Computed values

Ag8S (space group Immm), started as Immm
functional: PBEsol
calculated band gap E<sub>g</sub>: 0.0 eV

β-Si<sub>3</sub>N<sub>4</sub>, P63 starting geometry
functional: PBE+D3
calculated band gap E<sub>g</sub>: 4.2 eV
measured: Si3N4 (amorphous): band gap = 5.0 eV (stoichiometric)

Mo2S3Se (space group P3m1), +3.6% uniaxial strain along [1-100]
functional: HSE06@PBE
calculated band gap E<sub>g</sub>: 1.1 eV
measured: Mo2S3Se (alloy, P63/mmc): optical gap = 1.79 eV (1 layer, photoluminescence)

rhombohedral ordered Ge<sub>1.5</sub>Si<sub>1.5</sub>N<sub>4</sub> (space group R3, #146), (10-10) in-plane biaxial strain of -0.8%
functional: PBE0@PBE
calculated band gap E<sub>g</sub>: 5.4 eV

rhombohedral HfSi<sub>5</sub>N<sub>8</sub> (space group R-3m, #166), lattice parameters set to GeSi<sub>5</sub>N<sub>8</sub> values
functional: PBE0@PBE
calculated band gap E<sub>g</sub>: 3.9 eV

InPO4 (space group P3121)
functional: r2SCAN+rVV10
calculated band gap E<sub>g</sub>: 3.8 eV
measured: InPO4 (orthorhombic, Cmcm): band gap = 4.5 eV

cubic CsO<sub>4</sub>Cl (space group F-43m, #216), biaxially strained by +2.4% in the (001) plane, cell otherwise fixed
functional: PBE0@PBE
calculated band gap E<sub>g</sub>: 7.8 eV

hexagonal TiO<sub>2</sub> (space group P6<sub>2</sub>22, #180), (11-20) in-plane biaxial strain of -3%
functional: PBEsol
calculated band gap E<sub>g</sub>: 3.4 eV
measured: unstrained TiO2 (phase not stated): band gap = 3.2 eV (bulk)